Ag$_{2}$Si$_{3}$ (P$\bar{3}$m1, No. 164) by AM05 → density of states N(E) averaged over approximately E$_{F}$ ± 0.2 eV 0.301 states/eV per atom
MnCo2PdNi4 (Pmmm) by OFR2 → net magnetic moment μ 1.20 μ_B/atom
HfI$_{2}$Te$_{2}$ (P$\bar{1}$, No. 2) by PET-MAD-S 1.6+D3(BJ) (machine-learned potential) → lowest zone-center optical phonon frequency (negative if imaginary) 45.81 cm⁻¹
Ba$_{2}$CuO$_{6}$U (I4/m, No. 87) by DFT (r2SCAN) → highest spin moment of any atom 0.646 μ_B
AgNiS2 (P63/mmc), +1.5% biaxial strain in the (0001) plane by PBEsol+DMFT → calculated band gap E$_{g}$ 0.00 eV
NaInAs (C2/m), -1% biaxial strain in the (001) plane by hybrid DFT (HSE06) (remark: doubtful) → calculated band gap E$_{g}$ 0.22 eV
Au$_{2}$CuSn (Fm$\bar{3}$m, No. 225), 2 GPa by rev-vdW-DF2 → density of states N(E) averaged over approximately E$_{F}$ ± 0.2 eV 0.270 states/eV per atom, Fermi-surface average of v$_{F}$ 8.837 10⁵ m/s
Co$_{6}$Ge$_{6}$Ti (P6/mmm, No. 191), uniaxially strained by -2.25% along [0001], zero transverse strain by OFR2 → density of states N(E) averaged over approximately E$_{F}$ ± 0.4 eV 0.660 states/eV per atom
3R-CCl$_{2}$Lu$_{2}$, 2 GPa by r²SCAN+D3(BJ) → hole conductivity effective mass (directional harmonic mean) 0.930 mₑ
CH4N2Se (P-421m), +3% biaxial strain in the (001) plane by DFT (LDA) (remark: doubtful: the result may have an error that comes from the set-up or the analysis) → effective mass of electrons 2.02 mₑ
Cu3AsSe4 (Pm) by DFT-PBEsol → cell volume per atom 21.2 Å³/atom
ZnTe (P42/mnm) by SCAN0 → calculated direct band gap 3.227 eV [experiment: ZnTe (F-43m): band gap = 2.39 eV (2 K)]